AuNi (space group No. 129), at p = 6 GPa by DFT (r2SCAN) => lattice parameter along the a axis 2.841 Å, lattice constant c 6.750 Å, volumetric mass density 15.59 g/cm^3, mean nearest-neighbour distance 2.497 Å, shortest bond length from Ni to its first coordination sphere 2.364 Å, longest center-to-vertex distance in the Ni coordination polyhedron 2.945 Å
rocksaline MoMgN2, at p = 12 GPa by B3PW91 => calculated band-gap energy 1.8 eV
LuScB2O6 (space group R-3), -1% uniaxial strain along [0001] by hybrid DFT (HSE06) => average strain perpendicular to the loading direction 0.243 %
RuMoV2 (space group No. 225) by DFT (PBEsol) => average DOS within approximately ±0.2 eV of the Fermi level 0.531 states/eV per atom, Hill shear modulus 126.9 GPa, E_VRH 328.4 GPa, stiffness matrix element C11 503.9 GPa, stiffness matrix element C12 146.0 GPa, stiffness matrix element C44 100.6 GPa
SnIn2SrO6 (space group No. 146) by hybrid DFT (HSE06) => calculated band-gap energy 3.0 eV
HfAg3LiSe4 (space group No. 215) by LDA+U (remark: without LO-TO splitting) => highest phonon wavenumber at q = 0 (without LO–TO splitting) 235 1/cm
Cd2SCl2 (space group No. 164) by r2SCAN+D3(BJ) => calculated band-gap energy 2.4 eV
MnFr2I2Cl4 (space group No. 139), +1% biaxial strain parallel to (001) by optB88-vdW+U => magnetic moment 0.3 Bohr magnetons per atom
1T-VS2, -1.2% axial strain in the [11-20] direction by r2SCAN+D3(BJ) (remark: without LO-TO splitting) => highest phonon wavenumber at q = 0 (without LO–TO splitting) 404 1/cm; vs measured: unstrained VS2 (P-3m1): highest zone-centre phonon 390 cm⁻¹ (powder, 5 K, far-infrared absorption in a CsI pellet)
H (space group No. 205), at p = 3 GPa by SCAN+rVV10 => calculated smallest valence-to-conduction band gap at the same k-point 10.16 eV; vs measured: H2 (P63/mmc) at ambient pressure: band gap 14.5 eV (vacuum-ultraviolet absorption)
VHfGe2 (space group No. 44) by DFT (r2SCAN) => E_f -0.1 eV atom⁻¹
Fe3Pt2Ni (space group P4/mmm) by DFT (r2SCAN) => magnetic moment 1.8 Bohr magnetons per atom
IrLaGe2Si (space group No. 107) by optB88-vdW => E_f -0.7 eV atom⁻¹
Sc2S2Se (space group No. 71), +2% axial strain in the [001] direction by DFT (r2SCAN) => lattice parameter along the a axis 3.754 Å, lattice constant b 5.103 Å, lattice constant c 12.10 Å, volumetric mass density 3.339 g/cm^3, mean nearest-neighbour distance 2.600 Å, shortest bond length from Sc to its first coordination sphere 2.571 Å
Zn3STeSe (space group No. 9) by N12-SX (remark: doubtful: it includes the strain energy of another functional's geometry) => energy relative to the composition-weighted average of Zn3SSe2 and Zn3STe2 in their Cc forms 9.757 meV/atom
Zn3HgS2Se2 (space group No. 6) by rSCAN (remark: doubtful: it includes the strain energy of another functional's geometry) => E_f -0.7 eV atom⁻¹
Al2InBN4 (space group No. 111), +3.6% strain along [001], no Poisson relaxation by DD-PBE0 => calculated smallest valence-to-conduction band gap at the same k-point 3.285 eV
NbScO4 (space group No. 12) by DFT (PBEsol) (remark: without LO-TO splitting) => highest phonon wavenumber at q = 0 (without LO–TO splitting) 850 1/cm
Al2Ga2As3Sb (space group No. 38) by PBEsol+D3(BJ) (remark: doubtful: the gap is so narrow that the bands may be crossed or inverted) => calculated band-gap energy 0.1 eV
Ca4ClF7 (space group No. 6) by DFT (PBEsol) => static k value 9
Sc2FeCuCo4C2 (space group I4/mmm), at 4 GPa by DFT (r2SCAN) (remark: without LO-TO splitting) => highest phonon wavenumber at q = 0 (without LO–TO splitting) 725 1/cm
GaKH4 (space group No. 216) by MACE-MPA-0 (machine-learned potential) => E_f -0.2 eV atom⁻¹
lime (CaO), at p = 8 GPa by DFT (PBEsol) => one-third of the trace of the high-frequency dielectric tensor 3.889, mean long-wavelength refractive index 1.972, double refraction (ne − no) 0.000; vs measured: CaO (Fm-3m) at ambient pressure: electronic permittivity 3.4 (square of refractive index), refractive index 1.837 (single crystal, at 589 nm, 298 K)
CuIr2Ta (space group No. 139) by PET-MAD-S 1.6 (machine-learned potential) => Hill shear modulus 85.22 GPa, E_VRH 227.9 GPa, stiffness matrix element C11 290.3 GPa, stiffness matrix element C12 201.4 GPa, stiffness matrix element C13 207.5 GPa, stiffness matrix element C33 286.4 GPa
Pt3Nb (space group No. 194) by hybrid DFT (HSE06) => V/N 15 Å^3/atom; vs measured: Pt3Nb (P21/m): volume 15.35 Å³/atom (diffraction)
CdHg2S3 (space group I-4m2) by PET-OMAD-S (machine-learned potential) => bulk modulus K 59 GPa
Mn3Fe (space group Pm-3m) by DFT (r2SCAN) => volumetric mass density 8.884 g/cm^3, mean nearest-neighbour distance 2.443 Å, lattice parameter along the a axis 3.455 Å, mean Fe–neighbor distance (12 nearest neighbors) 2.443 Å, mean Mn–neighbor distance (12 nearest neighbors) 2.443 Å
Sn4Sr2Sb3As (space group No. 8) by DFT (r2SCAN) (remark: without LO-TO splitting) => highest phonon wavenumber at q = 0 (without LO–TO splitting) 165 1/cm
Ga2AlAg3O6 (space group No. 12), lattice fixed to that of Na3AlGa2O6 by DFT (r2SCAN) => lowest zone-center optical phonon frequency (negative if imaginary) 77.33 1/cm, one-third of the trace of the high-frequency dielectric tensor 4.977, mean long-wavelength refractive index 2.231
Cd2Au2Ba3As4 (space group No. 164) by WC => V/N 27 Å^3/atom
GaIrTiMg (space group No. 216) by DFT (PBEsol) => hole eff. mass (directional harmonic avg.) 0.706 mₑ, Hill shear modulus 61.03 GPa, E_VRH 162.6 GPa, stiffness matrix element C11 191.2 GPa, stiffness matrix element C12 146.7 GPa
YSc4N5 (space group No. 87) by PET-OMAD-S (machine-learned potential) => E_f -2.0 eV atom⁻¹